Calculated properties

DFT-PBEsol predicts that VW2MoC4 (Pmm2) has an intrinsic resistivity at 300 K of 22.1 μΩ·cm.

DFT (r2SCAN) gives RhNiAl2 (P4/mmm, tetragonal) an intrinsic resistivity at 300 K of 9.5 μΩ·cm.

DFT-PBEsol gives MAX-phase Ti2CGa an intrinsic resistivity at 300 K of 13.3 μΩ·cm.

DFT-PBEsol predicts that YRu2Si2 (I4/mmm, tetragonal) (lattice fixed to that of LaRu2Si2) has an intrinsic resistivity at 300 K of 18.6 μΩ·cm.

Experiment gives LiAl (Fd-3m) a resistivity of 21 μΩ cm (295 K). DFT (r2SCAN) predicts that β-LiAl (Fd-3m) has an intrinsic resistivity at 300 K of 39.3 μΩ·cm.

DFT-PBEsol predicts that WNbCSi (P3m1) (remark: doubtful) has an intrinsic resistivity at 300 K of 74.8 μΩ·cm.

In experiments on unstrained Nb2AlC (P63/mmc), the resistivity is 29.4 μΩ cm (ceramic). DFT-PBEsol gives Nb2AlC MAX phase (P63/mmc) (+1.2% uniaxial strain along [0001]) an intrinsic resistivity at 300 K of 16.2 μΩ·cm.

DFT-PBEsol gives ZrTiN2 (P4/mmm) (1 + 1 superlattice) (remark: doubtful) an intrinsic resistivity at 300 K of 19.9 μΩ·cm.

When unstrained YB2 (P6/mmm) is measured, the resistivity is 39 μΩ cm (298 K). DFT (r2SCAN) predicts that AlB2-type yttrium diboride (-0.75% equibiaxial strain in (10-10)) has an intrinsic resistivity at 300 K of 14.3 μΩ·cm.

DFT-PBEsol gives YNi2P2 (I4/mmm) an intrinsic resistivity at 300 K of 16.0 μΩ·cm.

DFT (r2SCAN) gives antiperovskite La3InN (Pm-3m) an intrinsic resistivity at 300 K of 40.9 μΩ·cm.

When unstrained ZrN (NaCl type, Fm-3m) is measured, the resistivity is 13.6 μΩ cm (298 K). DFT (r2SCAN) predicts that rocksalt zirconium mononitride (-1.5% equibiaxial strain in (001)) has an intrinsic resistivity at 300 K of 13.2 μΩ·cm.

DFT (r2SCAN) predicts that TaWMo (I4mm, tetragonal) has an intrinsic resistivity at 300 K of 4.0 μΩ·cm.

Experimentally, AuIn2 (Fm-3m) has a resistivity of 8 μΩ cm (295 K, quoted from Jan et al.). DFT (r2SCAN) gives fluorite-type AuIn2 an intrinsic resistivity at 300 K of 7.9 μΩ·cm.

In experiments on Os (hexagonal close packed, P63/mmc) at ambient pressure, the resistivity is 9.5 μΩ cm (293 K). DFT (r2SCAN) gives hcp osmium (under 4.5 GPa) an intrinsic resistivity at 300 K of 6.9 μΩ·cm.

DFT (r2SCAN) predicts that CsAu2 (P6/mmm) has an intrinsic resistivity at 300 K of 14.8 μΩ·cm.

DFT-PBEsol gives CsCl-type RuTi an intrinsic resistivity at 300 K of 5.2 μΩ·cm.

Experiment gives unstrained YIn3 (Pm-3m) a resistivity of 8 μΩ cm (single crystal, 295 K, four-wire resistance). DFT-PBEsol predicts that AuCu3-type YIn3 (Pm-3m) (+0.5% biaxial strain in the (001) plane) has an intrinsic resistivity at 300 K of 12.9 μΩ·cm.

As measured, unstrained In (I4/mmm) has a resistivity of 8.37 μΩ cm (293 K, handbook value). DFT-PBEsol gives body-centered tetragonal indium (+1% equibiaxial strain in (001)) an intrinsic resistivity at 300 K of 8.4 μΩ·cm.

As measured, unstrained Li (Im-3m) has a resistivity of 8.55 μΩ cm (273 K, conductivity). DFT (r2SCAN) predicts that hexagonal close-packed metallic lithium (ε_[0001] = -3%, uniaxial) has an intrinsic resistivity at 300 K of 9.0 μΩ·cm.

As measured, unstrained LaS (Fm-3m) has a resistivity of 25 μΩ cm (295 K). DFT (r2SCAN) gives B1 lanthanum monosulfide (+2% equibiaxial strain in (001)) an intrinsic resistivity at 300 K of 20.3 μΩ·cm.

DFT-PBEsol predicts that TaTiMo (P3m1, trigonal) has an intrinsic resistivity at 300 K of 26.4 μΩ·cm.

DFT-PBEsol gives AgCuAl (F-43m, cubic) (remark: doubtful) an intrinsic resistivity at 300 K of 6.0 μΩ·cm.

DFT-PBEsol gives TiNbN2 (P-6m2, hexagonal) (remark: doubtful) an intrinsic resistivity at 300 K of 33.6 μΩ·cm.